Computed values

hexagonal CdH2O2 was studied in r2SCAN+D3(BJ), where its atomic volume equals 10 A^3/atom. When CdH2O2 (Cm) is measured, the volume is 9.85 Å³/atom (diffraction).
rock-salt TiC [Fm-3m] was studied in r2SCAN, where its atomic volume equals 10 A^3/atom. In the lab, it shows a volume of 10.13 Å³/atom (diffraction).
Al2As3Ga [#119] was studied in PBEsol, where its atomic volume equals 23 A^3/atom.
B2 AgMg was studied in PBEsol, where its atomic volume equals 18 A^3/atom. In the lab, it shows a volume of 17.64 Å³/atom (diffraction).
SiTaW [#46] was studied in PBE, where its atomic volume equals 15 A^3/atom.
Within PET-OMAD-S (machine-learned potential), ordered Mg0.5Zn0.5O [#166] (biaxial ε_∥ = +1.5%, (11-20) plane) is found to have an atomic volume of 10 A^3/atom.
Within PBEsol, VIr3 [Pm-3m] is found to have an atomic volume of 14 A^3/atom. Experimentally, it has a volume of 13.85 Å³/atom (diffraction).
cooperite (PtS) (under 3 GPa pressure) was studied in rSCAN, where its atomic volume equals 18 A^3/atom. Experiment gives PtS (P42/mmc) at ambient pressure a volume of 18.36 Å³/atom (diffraction).
γ-AgMgSb was studied in revTPSS, where its atomic volume equals 23 A^3/atom. Measurements on AgMgSb (I-4c2) find a volume of 22.27 Å³/atom (diffraction).
Within PBEsol, Pd5Sr [#191] is found to have an atomic volume of 18 A^3/atom. In the lab, it shows a volume of 18.37 Å³/atom (diffraction).
Within PBE, B2Mo [#194] is found to have an atomic volume of 10 A^3/atom. When B2Mo (P6/mmm) is measured, the volume is 8.14 Å³/atom (diffraction).
Within PET-OMAD-S (machine-learned potential), akimotoite (MgSiO3) [R-3] (at 12 GPa) is found to have an atomic volume of 8 A^3/atom. When MgSiO3 (R-3) at ambient pressure is measured, the volume is 8.75 Å³/atom (diffraction).